Computed values

PdRhIn2 [Fm-3m]
functional: DFT-r2SCAN
remark: without LO-TO splitting
highest Γ-point phonon frequency: 157 cm^-1

10H-silicon carbide [P3m1], under 4 GPa pressure
functional: DFT-r2SCAN
calculated VBM–CBM gap: 2.37 eV
experiment: SiC (α, P63mc) at ambient pressure: band gap = 3.0 eV (300 K)

PbMg2ZnSeTe3 [Amm2]
functional: DFT-r2SCAN
enthalpy of formation: -0.72 eV atom⁻¹

ZrS2 [R-3m]
functional: rVV10
lowest zone-center optical phonon frequency (negative if imaginary): 139.8 cm^-1

Ti3N4 [C2/m]
functional: DFT-PBEsol
bulk modulus B0: 225 GPa
experiment: Ti3N4 (I-43d): bulk modulus = 290 GPa (X-ray P-V equation of state in a diamond anvil cell)

Sn2Cd2SeTe3 [Pm]
functional: SevenNet-0 (machine-learned potential)
bulk modulus B0: 25 GPa

B2CS [I-42d]
functional: DFT-HSE06
conduction-band effective mass: 0.35 m0

Ba2AgGa [R3m]
functional: SevenNet-l3i5 (machine-learned potential)
enthalpy of formation: -0.31 eV atom⁻¹

Ba2TlInBr5Cl [P1]
functional: r2SCAN+SOC
remark: doubtful
hole effective mass (harmonic mean over directions): 2.014 m0

AgCu3 [Pmmm]
functional: PET-OMat-S (machine-learned potential)
average volume per atom: 13.3 Å3/atom

Sr2MgAu [Amm2]
functional: DFT-PBEsol
bulk modulus B0: 28 GPa

Mg3SSe2 [Immm], -1% biaxial strain in the (001) plane
functional: SOGGA11
average volume per atom: 19.2 Å3/atom